When the (001) surface of ZnPt (P213) (7.3 Å film) is calculated with GGA-PBE, the density of states N(E) averaged over approximately E<sub>F</sub> ± 0.2 eV is 0.367 states/eV per atom.
We ran GGA-PBEsol on a neutral Si vacancy in tetragonal WSi<sub>2</sub> (I4/mmm) (supercell size: 27 atoms, chemical potential limit: Si-rich) and found that its E<sub>f</sub> is 2.87 eV.
We ran GGA-PBE on Pd<sub>4</sub>Se<sub>5</sub>S<sub>3</sub> (R3) (remark: doubtful: the average over energy may be far from the value at the Fermi level itself, and can even change the other way) and found that its density of states N(E) averaged over approximately E<sub>F</sub> ± 0.4 eV is 0.562 states/eV per atom.
When Ta6AuAg (Pm-3) is calculated with GGA-PBEsol (remark: doubtful), the density of states N(E) averaged over approximately E<sub>F</sub> ± 0.4 eV is 1.090 states/eV per atom.
We ran revTPSS on the (10-10) surface of wurtzite AlN (P63mc) (13.5 Å film) (remark: doubtful: it includes the strain energy of another functional's geometry) and found that its surface energy per unit area is 2.31 J/m^2.
When a Ge atom occupying an In lattice site in InScZnO<sub>4</sub> (R3m) (1 in every 4 substituted) is calculated with GGA-PBE (remark: doubtful: it includes the strain energy of another functional's geometry), the ΔE<sub>sub</sub> is 1.54 eV.
When a neutral C-on-N antisite in NbWCN (Pmm2) (32-atom host supercell, chemical potentials taken from the elemental phases) is calculated with MACE-MPA-0 (machine-learned potential), the E<sub>f</sub> is 1.06 eV.
We ran PBE+U on N substituting for O (4-fold site) in HgZnO2 (R3m) (7.14% N) and found that its net spin magnetic moment per cell is 1.038 Bohr magnetons and its largest local magnetic moment (spin contribution) is 0.128 Bohr magnetons.
When the Mo<sub>4</sub>GaS<sub>8</sub>(001) surface (F-43m) (film 9.7 angstroms in thickness) is calculated with GGA-PBEsol, the E<sub>vac</sub> − E<sub>F</sub> is 5.00 eV.
We ran r²SCAN on the alpha-Hf(10-10) surface (film 8.2 angstroms in thickness) and found that its E<sub>vac</sub> − E<sub>F</sub> is 3.85 eV. As measured, Hf (P63/mmc) has a work function of 3.53 eV (thermionic).
When NaO<sub>3</sub>Cl (P2<sub>1</sub>/m) is calculated with GGA-PBE, the computed energy band gap is 5.13 eV.
When a neutral C-on-N antisite (site 3 of 3) in Ti<sub>6</sub>CN<sub>5</sub> (P2/m) (24-atom host supercell, chemical potentials taken from the elemental phases) is calculated with GGA-PBEsol, the E<sub>f</sub> is 2.00 eV.
When V substituting for Ge in GeSi2O6 (C2) (1 in 4) is calculated with GGA-PBEsol, the computed largest spacing between adjacent energy levels near the Fermi level is 3.344 eV and the computed electronic gap between occupied and empty levels is 0.090 eV.
When a neutral In vacancy in InBP<sub>2</sub> (R3m) (28-atom supercell) is calculated with GGA-PBEsol, the density of states N(E) averaged over approximately E<sub>F</sub> ± 0.4 eV is 0.173 states/eV per atom.
When a neutral In vacancy in InAlN<sub>2</sub> (I-42d) (32-atom supercell) is calculated with GGA-PBEsol, the net spin magnetic moment per cell is 0.999 Bohr magnetons and the largest local magnetic moment (spin contribution) is 0.160 Bohr magnetons.
We ran GGA-PBEsol on a neutral H vacancy in perovskite KMgH<sub>3</sub> (40-atom host supercell, chemical potentials taken from the elemental phases) and found that its E<sub>f</sub> is 1.40 eV.
When In<sub>5</sub>AlP<sub>3</sub>As<sub>3</sub> (P3m1) is calculated with GGA-PBEsol, the unit-cell parameter a is 4.178 Å and the c-axis length is 20.48 Å.
When neutral interstitial Mo in WMoS<sub>4</sub> (P-3m1) (48-atom supercell) is calculated with HSE, the computed largest spacing between adjacent energy levels near the Fermi level is 0.519 eV and the computed electronic gap between occupied and empty levels is 0.000 eV. In the lab, undoped WMoS4 (alloy, P63/mmc) shows a band gap of 1.4 eV (photoluminescence at ambient conditions).
We ran LDA on Si2GeN4 (Imma) (remark: doubtful: it includes the strain energy of another functional's geometry) and found that its energy of mixing ΔE<sub>mix</sub> (reference states: Ge<sub>3</sub>N<sub>4</sub> and Si<sub>3</sub>N<sub>4</sub>, both in space group Fd-3m) is 61.93 meV/atom.
When TiGaCl6 (R3) is calculated with HSE, the magnetic moment is 0.12 μB/atom.
We ran PET-OMat-S+D3(BJ) (machine-learned potential) on S substituting for N (next to 3 Ge) in Ge3Si3N8 (P-6) (1 in 16) and found that its ΔE<sub>sub</sub> is 2.17 eV.
We ran GGA-PBEsol on the (11-20) surface of Ga3PAsSb (P3m1) (4.1 Å film) and found that its valence band maximum below the vacuum level is 5.20 eV.
We ran LDA on the GaAlNP(11-20) surface (R3m) (film 10.3 angstroms in thickness) and found that its valence band maximum below the vacuum level is 4.55 eV.
When Hf substituting for V in VF3 (R-3c) (25% Hf) is calculated with GGA-PBE, the net spin magnetic moment per cell is 7 Bohr magnetons and the largest local magnetic moment (spin contribution) is 2.175 Bohr magnetons.
We ran r²SCAN on K<sub>3</sub>MgCd<sub>2</sub>F<sub>9</sub> (P-3m1) and found that its mass per unit volume is 3.886 g cm⁻³, its ⟨d<sub>NN</sub>⟩ is 2.249 Å, its unit-cell parameter a is 5.999 Å, its c-axis length is 7.368 Å, its average distance from Mg to its 6 nearest neighbors is 1.971 Å and its average distance from Cd to its 6 nearest neighbors is 2.201 Å.
We ran AM05 on TiCoNiSi<sub>6</sub> (P3m1) and found that its density of states N(E) averaged over approximately E<sub>F</sub> ± 0.4 eV is 0.284 states/eV per atom.
We ran GGA-PBEsol on Mo substituting for W (site 2 of 3) in TiW3Al2C2 (P3m1) (1 in 12) and found that its unit-cell parameter a is 2.989 Å, its c-axis length is 13.53 Å, its mean dopant–neighbour distance over the 3 closest atoms is 2.123 Å and its ΔV<sub>atom</sub>/V<sub>atom</sub> is 0.008 %.
We ran LDA on neutral interstitial Sn in SnPtS<sub>2</sub>Se<sub>2</sub> (P3m1) (24-atom host supercell, chemical potentials taken from the elemental phases) (remark: doubtful: it includes the strain energy of another functional's geometry) and found that its E<sub>f</sub> is -0.05 eV.
We ran GGA-PBEsol on Ba<sub>2</sub>SrPt<sub>3</sub>Sb<sub>3</sub> (R32) and found that its average volume per atom is 28.0 Å3/atom.
We ran GGA-PBEsol on Cd<sub>3</sub>Hg<sub>3</sub>Se<sub>5</sub>Te (P3m1) and found that its unit-cell parameter a is 4.371 Å and its c-axis length is 21.45 Å.
We ran HSE on the SrCa(110) surface (P4/mmm) (film 8.6 angstroms in thickness) and found that its computed energy band gap is 0.00 eV.
We ran GGA-PBEsol on the Ti<sub>2</sub>Ni<sub>2</sub>GeSi(100) surface (Pmn2<sub>1</sub>) (film 3.7 angstroms in thickness) and found that its surface energy per unit area is 2.26 J/m^2.